PET-OMat-S (machine-learned potential) predicts that YSc$_{2}$Ga$_{2}$N$_{5}$ (R3m) has a bulk modulus of 181 GPa. LDA gives Al$_{2}$AsBi (P3m1) (on the lattice of Al2AsSb) a bulk modulus of 67 GPa. rSCAN predicts that diamond-cubic Ge (Fd-3m) has a bulk modulus of 72 GPa. Measurements on Ge (Fd-3m) find a bulk modulus of 77 GPa (experimental reference value). MACE-MPA-0 (machine-learned potential) predicts that zinc-blende CdTe (F-43m) (on the lattice of HgTe) has a bulk modulus of 32 GPa. Experimentally, unstrained CdTe (F-43m) has a bulk modulus of 43.7 GPa. PBEsol predicts that SnHfO$_{4}$ (Cmmm) has a bulk modulus of 207 GPa. PET-OMAD-S (machine-learned potential) gives IrAl3 (Pm-3m) a bulk modulus of 195 GPa. PBEsol gives cubic LuH$_{2}$ a bulk modulus of 98 GPa. PET-OMat-S (machine-learned potential) predicts that SrFe$_{2}$PbO$_{6}$ (P4/mmm) has a bulk modulus of 128 GPa. r2SCAN predicts that CaMgFeH$_{6}$ (F-43m) has a bulk modulus of 72 GPa. GFN1-xTB (tight binding) gives WTi2Se6 (C2/m) (remark: doubtful: it relaxed to a cell whose proportions differ from the given one's by over 8%) a bulk modulus of 46 GPa. MACE-MPA-0 (machine-learned potential) gives IrCo$_{2}$Ni (P4/mmm) a bulk modulus of 230 GPa. PET-MAD-S 1.6 (machine-learned potential) predicts that CuTa (Cmcm) (remark: doubtful: it relaxed to a cell whose proportions differ from the given one's by over 8%) has a bulk modulus of 176 GPa. PBE+D3(BJ) predicts that CdHgS$_{2}$ (P-4m2) has a bulk modulus of 58 GPa. PET-MAD-S 1.6 (machine-learned potential) gives ilmenite MgTiO$_{3}$ a bulk modulus of 167 GPa. As measured, it has a bulk modulus of 161 GPa (single crystal, high-pressure single-crystal X-ray diffraction). MACE-MPA-0 (machine-learned potential) gives Ba$_{2}$ZrFeO$_{6}$ (Fm-3m) a bulk modulus of 116 GPa. SevenNet-l3i5 (machine-learned potential) predicts that SiSn (P3m1) has a bulk modulus of 57 GPa.